Compound  Space group  System  Theory  Remark  Result  observed
1T-VSe2  P-3m1  +2% uniaxial strain along [0001], other dimensions held  MGGAC  -  density of states within about 0.2 eV of the Fermi energy 0.519 states/eV per atom; average Fermi velocity 1.944 10⁵ m/s; spin polarisation near the Fermi level 84.86 %; maximum site-projected spin moment 1.387 μB  -
MgAg3  P63/mmc, no. 194  -  PBEsol  -  density of states within about 0.2 eV of the Fermi energy 0.265 states/eV per atom  -
diiron silicide  P-3m1, no. 164  (0001)-plane biaxial strain: -0.5%  TM  -  density of states within about 0.2 eV of the Fermi energy 0.444 states/eV per atom; spin polarisation near the Fermi level 84.71 %; maximum site-projected spin moment 2.573 μB; strain-induced change in total energy 1.014 meV atom⁻¹; ⟨σ_∥⟩ (tension positive) -2.984 GPa  -
Hf2Mo3Pt  R-3m  on the lattice of Hf2Ta3Pt  PBEsol  -  density of states within about 0.2 eV of the Fermi energy 1.088 states/eV per atom  -
ordered Sn0.5Ge0.5  P63mc, no. 186  -0.5% strain applied along the [0001] axis  LDA  -  density of states within about 0.2 eV of the Fermi energy 0.045 states/eV per atom  -
Hf2Sn  Cmmm  +2% biaxial strain in the (100) plane  r2SCAN+rVV10  -  density of states within about 0.2 eV of the Fermi energy 0.643 states/eV per atom; strain-induced change in total energy 7.321 meV atom⁻¹; ⟨σ_∥⟩ (tension positive) 2.654 GPa  -
niobium monoselenide  P-6m2, no. 187  -  OFR2  -  density of states within about 0.2 eV of the Fermi energy 0.676 states/eV per atom; average Fermi velocity 4.973 10⁵ m/s  -
Ti4CoP  I422, no. 97  -  HISS  -  density of states within about 0.2 eV of the Fermi energy 0.602 states/eV per atom  -
BaNi2Si  R-3m  -  LDA  -  density of states within about 0.2 eV of the Fermi energy 0.732 states/eV per atom; average Fermi velocity 4.122 10⁵ m/s  -
NbTi2RuN4  P3m1, no. 156  -  SOGGA  -  density of states within about 0.2 eV of the Fermi energy 0.668 states/eV per atom  -
bcc calcium  -  -  LDA  -  density of states within about 0.2 eV of the Fermi energy 1.469 states/eV per atom; average Fermi velocity 2.696 10⁵ m/s; ΔE vs. FCC 8.07 meV atom⁻¹  -
TiCu2  P6/mmm, no. 191  same cell size and shape as TiAg2  r2SCAN+SOC  -  density of states within about 0.2 eV of the Fermi energy 0.919 states/eV per atom  -
Zr3In2Al  P4/mmm, no. 123  -  r2SCAN+SOC  -  density of states within about 0.2 eV of the Fermi energy 0.638 states/eV per atom  -
L12 Fe3Pt  Pm-3m  -  LDA  -  density of states within about 0.2 eV of the Fermi energy 1.492 states/eV per atom; average Fermi velocity 3.689 10⁵ m/s; maximum site-projected spin moment 0.000 μB; spin polarisation near the Fermi level -34.45 %  ordered moment 2.7 μB (for Fe)
NbNi4Ga  C2/m, no. 12  -  BLYP  -  density of states within about 0.2 eV of the Fermi energy 0.694 states/eV per atom  -
W2N  P63/mmc  +1.5% biaxial strain in the (10-10) plane  r2SCAN+SOC  -  density of states within about 0.2 eV of the Fermi energy 0.511 states/eV per atom; strain-induced change in total energy 10.52 meV atom⁻¹; ⟨σ_∥⟩ (tension positive) 9.080 GPa  -
Ta2NbWC2  P3m1, no. 156  -  HISS  -  density of states within about 0.2 eV of the Fermi energy 0.237 states/eV per atom  -
GeSn4C  Cm  -  r²SCAN  -  density of states within about 0.2 eV of the Fermi energy 0.124 states/eV per atom  -
dihafnium nitride  Pnnm, no. 58  -  WC  -  density of states within about 0.2 eV of the Fermi energy 0.441 states/eV per atom  -
Pt3Mg  Cmmm, no. 65  -  HSE06  -  density of states within about 0.2 eV of the Fermi energy 0.569 states/eV per atom; average Fermi velocity 5.994 10⁵ m/s; G_H 79.05 GPa; polycrystalline Young's modulus (Hill) 210.4 GPa; isotropic Poisson ratio (VRH) 0.331; polycrystalline longitudinal elastic wave velocity v_l 4.326 km s⁻¹  -
cobalt monoboride  P-6m2, no. 187  same cell size and shape as RuB  PBEsol  -  density of states within about 0.2 eV of the Fermi energy 0.726 states/eV per atom; average Fermi velocity 2.516 10⁵ m/s; spin polarisation near the Fermi level -21.48 %; maximum site-projected spin moment 0.370 μB  -
ordered Ta0.5Nb0.5C  Pmmn, no. 59  -  AM05  -  density of states within about 0.2 eV of the Fermi energy 0.326 states/eV per atom  -
CoCuIn3  P3m1, no. 156  (11-20)-plane biaxial strain: +1%  v2-sregTM  -  density of states within about 0.2 eV of the Fermi energy 0.394 states/eV per atom  -
Y4AsP2Te  Cmmm  -  r2SCAN+SOC  -  density of states within about 0.2 eV of the Fermi energy 0.215 states/eV per atom  -
SnGe2Pb5  R3m, no. 160  -  PBEsol  -  density of states within about 0.2 eV of the Fermi energy 0.248 states/eV per atom  -
NbTi2Se6  R-3, no. 148  -  rVV10  -  density of states within about 0.2 eV of the Fermi energy 0.540 states/eV per atom; G_H 25.34 GPa; polycrystalline Young's modulus (Hill) 62.93 GPa; C11 117.0 GPa; C12 28.39 GPa; C13 15.21 GPa  -
L10 VPt  -  -  LAK  -  density of states within about 0.2 eV of the Fermi energy 0.624 states/eV per atom; average Fermi velocity 4.860 10⁵ m/s  -
ZrNi2Si2  I4/mmm, no. 139  -  WC  -  density of states within about 0.2 eV of the Fermi energy 0.588 states/eV per atom  -
K2HfRuO6  Fm-3m  on the lattice of K2NbRuO6  TM  -  density of states within about 0.2 eV of the Fermi energy 0.495 states/eV per atom  -
Ga3NPSb  P3m1, no. 156  at 8 GPa  mBEEF  doubtful  density of states within about 0.2 eV of the Fermi energy 0.145 states/eV per atom  -
Ta2WRu2  I4mm, no. 107  same cell size and shape as Ta2WMo2  HSE06  -  density of states within about 0.2 eV of the Fermi energy 0.809 states/eV per atom  -
L12 PdCu3  Pm-3m  -  LDA  -  density of states within about 0.2 eV of the Fermi energy 0.363 states/eV per atom; total energy with respect to the I4/mmm structure -8.59 meV atom⁻¹  -